| Formula | Symmetry | System | lab value | Theory | Remark | Result |
|---|---|---|---|---|---|---|
| Ti2NbMoN2 | P4mm, tetragonal | - | - | HSE06 | - | V/N 12.2 Å³/atom |
| InSbV2O8 | P2, monoclinic | - | - | PBEsol | - | polycrystalline shear modulus in the Voigt-Reuss-Hill approximation 12.62 GPa; polycrystalline Young's modulus (Hill) 27.80 GPa; Poisson's ratio from the Hill-averaged bulk and shear moduli 0.102; aggregate compressional wave velocity VP 2.900 km/s; transverse acoustic velocity vT in polycrystalline form 1.931 km/s |
| CdAl4As4S | R3m, rhombohedral | - | - | LDA | - | me* 0.12 m₀ |
| ordered RhCd0.5Hg1.5 | Cmmm, orthorhombic | uniaxially strained by +3% along [010] | - | SOGGA11 | - | V/N 18.7 Å³/atom |
| ordered Cs0.25Rb0.25Li0.5Br0.5Cl0.5 | Amm2, orthorhombic | - | - | PET-OMat-S (machine-learned potential) | - | V/N 32.0 Å³/atom |
| Cu3Co | Pmmm, orthorhombic | - | - | PBEsol | - | transverse acoustic velocity vT in polycrystalline form 2.728 km/s; Debye temperature from elastic constants 408.4 K |
| CuNb2Sb3 | P-4m2 | -0.75% uniaxial strain along [001] | - | rev-vdW-DF2 | - | V/N 19.8 Å³/atom |
| B3AlPSb3 | R3m, rhombohedral | - | - | PET-OMAD-S (machine-learned potential) | - | frequency of the lowest Γ-point optical mode (negative values denote imaginary frequencies) 53.41 cm-1 |
| VCu5 | Cmmm, orthorhombic | - | - | PBEsol | not the ground state | ΔHf 0.15 eV atom⁻¹ |
| NaLuS2 | R-3m, rhombohedral | - | volume = 21.69 Å³/atom (300 K, diffraction) | PET-OMat-S (machine-learned potential) | - | V/N 22.0 Å³/atom |
| FePd3Al4 | P4/mmm, tetragonal | - | - | SevenNet-0 (machine-learned potential) | - | elastic constant C44 48.74 GPa; Poisson's ratio from the Hill-averaged bulk and shear moduli 0.389; aggregate compressional wave velocity VP 5.183 km/s; transverse acoustic velocity vT in polycrystalline form 2.210 km/s; Debye temperature from elastic constants 309.8 K |
| Sc2O | P6_3mc, hexagonal | in the Sc2N lattice | - | PBEsol | - | calculated band gap 0.00 eV |
| HfSeH2 | I4mm | - | - | PET-OMat-S (machine-learned potential) | - | ΔHf -0.71 eV atom⁻¹ |
| TaNb2Au6Ga3 | Cmmm, orthorhombic | - | - | r2SCAN | without LO-TO splitting | top zone-centre optical mode 195 cm-1 |
| Zn2PBr | P-4m2 | - | - | DD-RSH-CAM | - | calculated minimum direct band gap 3.156 eV |
| Mg3Cu2In | P4/mmm, tetragonal | (001) plane strained biaxially by +1.5%, remaining dimensions unchanged | - | r2SCAN | - | density of states within about 0.2 eV of the Fermi energy 0.293 states/eV per atom |
| HfTi2 | P-6m2, hexagonal | - | - | r2SCAN | - | density of states within about 0.2 eV of the Fermi energy 0.949 states/eV per atom; mean Fermi velocity ⟨vF⟩ 2.395 10⁵ m/s; free-carrier plasma energy averaged over all directions 3.202 eV; basal-plane Drude plasma energy ħω_p 3.185 eV; intraband plasma frequency ωp (E ∥ c) 3.234 eV; product of resistivity and electron mean free path, averaged over directions 14.92 10⁻¹⁶ Ω m² |
| CaYCuAg | F-43m, cubic | - | - | PBEsol | - | ΔHf -0.19 eV atom⁻¹ |
| ordered In0.25Ga0.5Al0.25As | Pmm2, orthorhombic | (100) in-plane biaxial strain of +1.6% | - | SOGGA | without LO-TO splitting | top zone-centre optical mode 361 cm-1 |
| ordered Mg0.4Cd0.2Hg0.2Zn0.2Se | Cm, monoclinic | - | - | PBEsol | - | density 5.208 g/cm³; average nearest-neighbor distance ⟨dNN⟩ 2.533 Å; unit cell dimension a 13.89 Å; b-axis length 4.202 Å; lattice parameter c 10.30 Å; cell angle beta (conventional cell) 119.3 ° |
| RbAgMgCl4 | I4mm, tetragonal | in the RbKMgCl4 lattice | - | HSE06 | - | calculated band gap 4.13 eV |
| hexagonal InFeO3 | - | - | a = 3.326, c = 12.191 Å (298 K, synchrotron X-ray powder diffraction) | r2SCAN | not the ground state | unit cell dimension a 3.354 Å; lattice parameter c 12.19 Å; density 6.113 g/cm³; average nearest-neighbor distance ⟨dNN⟩ 2.017 Å; shortest Fe–X distance (X in the first shell) 1.937 Å; largest Fe–ligand distance in the first coordination shell 2.007 Å |
| Zr2Ni2Sn | Cmmm | +1.5% biaxial strain in the (010) plane | - | r2SCAN | - | largest Ni–ligand distance in the first coordination shell 2.742 Å; out-of-plane strain ε⊥ for the (010) orientation -0.976 % |
| Cu2In | Cmcm, orthorhombic | under an applied pressure of 4 GPa | - | HISS | - | calculated band gap 0.00 eV |